Task: estimate the HSE06 result for monoclinic Pt10TaHf (C2/m, No. 12).
Answer: formation energy -0.8 eV per atom

Task: estimate the PET-MAD-S 1.6 (machine-learned potential) result for tetragonal InCuRu (P4/nmm, No. 129).
Answer: formation energy 0.1 eV per atom

Q: What does MACE-MPA-0 (machine-learned potential) give for orthorhombic CdZn2O3 (Immm, No. 71)?
A: The formation energy is -1.3 eV per atom.

Q: What does MS-B86bl give for tetragonal CaLiAs (P4/nmm, No. 129)?
A: The formation energy is -0.7 eV per atom.

Q: What does r2SCAN give for tetragonal Al3YN4 (I-42m, No. 121)?
A: The formation energy is -1.5 eV per atom.

Task: estimate the HSE06 result for orthorhombic Al3PAsSb (C2221, No. 20).
Answer: formation energy -0.5 eV per atom

Q: What does PBEsol give for AuP (Imma)?
A: The formation energy is -0.1 eV per atom.

Task: estimate the r2SCAN result for double perovskite Ba2ScTaO6 (Fm-3m).
Answer: formation energy -3.5 eV per atom

Q: What does r2SCAN give for BaSrH3Br (C2/m)?
A: The formation energy is -1.2 eV per atom.

Task: estimate the MACE-MPA-0 (machine-learned potential) result for cubic InHf3N (Pm-3m, No. 221).
Answer: formation energy -0.8 eV per atom

Q: What does HSE06 give for monoclinic Sn3Si5GeC3 (Cm, No. 8)?
A: The formation energy is 0.4 eV per atom.

Task: estimate the r2SCAN result for BeCdZn2Se4 (Pmm2).
Answer: formation energy -0.8 eV per atom

Task: estimate the RPA@r2SCAN result for orthorhombic GaZnHfMg (Pmmm, No. 47).
Answer: formation energy -0.3 eV per atom

Q: What does RPA@r2SCAN give for NbW2B6 (R-3m)?
A: The formation energy is -0.3 eV per atom.

Task: estimate the PBEsol result for triclinic GaAuTe2 (P1, No. 1).
Answer: formation energy -0.1 eV per atom

Task: estimate the mBEEF result for cubic TaSnF6 (Fm-3m, No. 225) (remark: doubtful: it includes the strain energy of another functional's geometry).
Answer: formation energy -2.8 eV per atom

Task: estimate the MACE-MPA-0+D3(BJ) (machine-learned potential) result for tetragonal SbAsO4 (I41/a, No. 88).
Answer: formation energy -1.4 eV per atom

Task: estimate the PBEsol result for tetragonal AgPt5 (P4/mmm, No. 123).
Answer: formation energy 0.0 eV per atom

Q: What does HSE06 give for orthorhombic AgCNTe (Pnnm, No. 58)?
A: The formation energy is 0.3 eV per atom.

In the lab, Mg2SiO4 (Fd-3m) shows a formation enthalpy of -2130 kJ/mol (298.15 K).
Q: What does WC give for spinel dimagnesium silicate (remark: doubtful: it includes the strain energy of another functional's geometry)?
A: The formation energy is -2.9 eV per atom.

Task: estimate the rMS-RPBEl result for hexagonal Au2Ta (P6/mmm, No. 191).
Answer: formation energy -0.1 eV per atom

Q: What does r2SCAN+D4 give for tetragonal CdAgRbTe2 (I-4m2, No. 119)?
A: The formation energy is -0.7 eV per atom.

Q: What does LDA give for BaSrFe4P2As2 (Amm2) (remark: doubtful: it includes the strain energy of another functional's geometry)?
A: The formation energy is -0.8 eV per atom.

Task: estimate the HSE06 result for Y2Pt3CuAl2 (P3m1) (remark: doubtful: it includes the strain energy of another functional's geometry).
Answer: formation energy -1.1 eV per atom

Task: estimate the HSE06 result for hexagonal In3V4 (P6/mmm, No. 191) (remark: not the ground state; doubtful).
Answer: formation energy 0.4 eV per atom

Task: estimate the r2SCAN result for orthorhombic Ni2Co2Fe3Mn (C222, No. 21) (remark: doubtful: it relaxed to a cell whose proportions differ from the given one's by over 8%).
Answer: formation energy 0.0 eV per atom

Task: estimate the PBEsol result for rhombohedral NbTiC (R3m, No. 160).
Answer: formation energy -0.6 eV per atom

Q: What does SevenNet-0 (machine-learned potential) give for hexagonal PbCsCO3F (P-6m2, No. 187)?
A: The formation energy is -1.8 eV per atom.

Q: What does r2SCAN give for orthorhombic IrPtGe2 (Pmc21, No. 26)?
A: The formation energy is -0.5 eV per atom.

Q: What does BLYP give for trigonal Zn2Ag2LaBa (P-3m1, No. 164)?
A: The formation energy is -0.4 eV per atom.

Task: estimate the PET-MAD-S 1.6 (machine-learned potential) result for triclinic ordered AlP0.4Sb0.4As0.2 (P1, No. 1).
Answer: formation energy -0.5 eV per atom

Q: What does r2SCAN give for hexagonal Zn6HfSc2 (P6/mmm, No. 191)?
A: The formation energy is -0.4 eV per atom.